PET-OMat-S (machine-learned potential) run on ScZn3Ag4 (Im-3m) finished: lowest optical phonon at the zone centre (negative if imaginary) = -26.74 cm⁻¹
DFT (PBE) run on Li2BiNbO6 (Amm2), +1.5% [010] uniaxial strain finished: theoretical band gap = 0.35 eV
optB88-vdW run on AuTlSe2 (I-4m2) finished: density of states within about 0.2 eV of the Fermi level = 0.813 states/eV per atom, mean Fermi velocity = 3.682 10⁵ m/s
DFT-LDA run on Ni9GaAl2 (P4/mmm), +2% [100] uniaxial strain finished: largest spin moment on one atom = 0.118 μB, energy relative to the unstrained cell = 1.749 meV/atom, uniaxial stress, positive in tension = 2.660 GPa
DFT-LDA run on ordered AlSe0.5S0.5 (P3m1) finished: volume = 22.3 Å³ per atom
HSE06@PBE run on ordered Sn0.5Si0.5O2 (P2_1) finished: theoretical band gap = 4.25 eV
MACE-MPA-0+D3(BJ) (machine-learned potential) run on ordered BiSbSe0.5Te2.5 (R3m) finished: energy of formation = -0.23 eV per atom
DFT-LDA run on Ge2SbGaTe5 (P3m1), 2 GPa finished: density of states within about 0.2 eV of the Fermi level = 0.256 states/eV per atom
MACE-MPA-0 (machine-learned potential) run on Ag5InSbO6 (P312) finished: volume = 14.7 Å³ per atom
CHGNet 0.3.0 (machine-learned potential) run on In3ScN4 (R3m) finished: shear modulus (Hill average) = 24.36 GPa, Young's modulus (Hill average) = 67.90 GPa, elastic constant C11 = 150.9 GPa, elastic constant C12 = 93.56 GPa, elastic constant C13 = 79.66 GPa, elastic constant C33 = 149.1 GPa
rev-vdW-DF2 run on VPbS2 (P6_3/mmc), under biaxial strain of -3% in the (11-20) plane finished: volume = 19.7 Å³ per atom
r2SCAN meta-GGA run on Ag4Cr3NiO8 (P2/m) finished: net moment = 0.62 μB per atom
EAM (force field) run on FePtCo (P3m1) finished: bulk modulus = 177 GPa
GFN1-xTB (tight binding) run on InGaAlP3 (Imm2) finished: lowest optical phonon at the zone centre (negative if imaginary) = 66.51 cm⁻¹
SevenNet-0 (machine-learned potential) run on Cu2InScO4 (P-3m1) (remark: without LO-TO splitting) finished: top optical phonon = 701 cm⁻¹
DFT (PBE) run on ordered Hg0.5Zn0.5O (Cmmm) finished: volume = 15.9 Å³ per atom
revTPSS run on MnBi (manganese bismuthide) (P6_3/mmc), 4.5 GPa finished: density of states within about 0.2 eV of the Fermi level = 0.438 states/eV per atom, mean Fermi velocity = 6.197 10⁵ m/s, spin polarisation near the Fermi level = 10.19 %, largest spin moment on one atom = 3.367 μB [experimental value: MnBi (P63/mmc) at ambient pressure: ordered moment 3.5 μB (single crystal, for Mn, 300 K, single-crystal neutron diffraction)]
DFT-LDA run on ordered Hf0.5Zr0.5SiO4 (I-4m2) finished: theoretical smallest direct gap = 4.955 eV
HSE06@PBE run on ZrSSe, sheet, +0.8% biaxial strain in its plane finished: theoretical smallest direct gap = 2.343 eV
DFT (PBE) run on HfWO5 (Pm) (remark: doubtful: it includes the strain energy of another functional's geometry) finished: energy of formation = -2.62 eV per atom
optB88-vdW run on GaAlC (F-43m) finished: density of states at the Fermi level = 0.307 states/eV per atom, mean Fermi velocity = 9.371 10⁵ m/s
DFT (PBEsol) run on ordered AlAs0.5P0.5 (R3m), under biaxial strain of +1% in the (11-20) plane finished: lowest optical phonon at the zone centre (negative if imaginary) = 62.19 cm⁻¹, mean electronic relative permittivity = 8.964, long-wavelength refractive index (mean over directions) = 2.994
PET-OMat-S (machine-learned potential) run on MnFeNi6 (P4/mmm), under biaxial strain of +0.8% in the (001) plane finished: volume = 11.2 Å³ per atom
HSE06@PBE run on PbGeSi2O8 (C2) finished: theoretical band gap = 3.70 eV